Q: What does r2SCAN+U give for Ti3NiBi2Pb2O12 [P1, no. 1]?
A: The heat of formation is -2.23 eV atom⁻¹.

Q: What does r2SCAN give for ZrNb2C3 [C2/m]?
A: The heat of formation is -0.77 eV atom⁻¹.

In the lab, SnO (P4/nmm) shows a formation enthalpy of -285.8 kJ/mol, or -1.481 eV/atom (298 K, Barin thermochemical tables).
Task: estimate the HSE06+D3 result for SnO (stannous oxide) [Cmce, no. 64].
Answer: heat of formation -1.13 eV atom⁻¹

Q: What does r2SCAN give for CuPt2Sr2 [Immm, no. 71]?
A: The heat of formation is -0.72 eV atom⁻¹.

Task: estimate the r2SCAN+rVV10 result for Zn4Cu4Sr3 [Immm, no. 71].
Answer: heat of formation -0.09 eV atom⁻¹

Task: estimate the r2SCAN+D4 result for BiTbSe3 [R3m, no. 160].
Answer: heat of formation -1.29 eV atom⁻¹

Task: estimate the r2SCAN result for Zr12(CN)C7N4 [P3m1] (no spin).
Answer: heat of formation -1.23 eV atom⁻¹

Task: estimate the r2SCAN result for Th2C [Fd-3m, no. 227].
Answer: heat of formation -0.25 eV atom⁻¹

Task: estimate the r2SCAN+rVV10 result for yavapaiite-type BaGeP2O8.
Answer: heat of formation -2.61 eV atom⁻¹

Task: estimate the r2SCAN+rVV10 result for Sn15AuTe16 [R3m, no. 160].
Answer: heat of formation -0.25 eV atom⁻¹

Q: What does r2SCAN+rVV10 give for Pb3Te4 [C2/m] (no spin)?
A: The heat of formation is -0.34 eV atom⁻¹.

Q: What does r2SCAN give for AlCu2Ho6 [Immm, no. 71]?
A: The heat of formation is -0.25 eV atom⁻¹.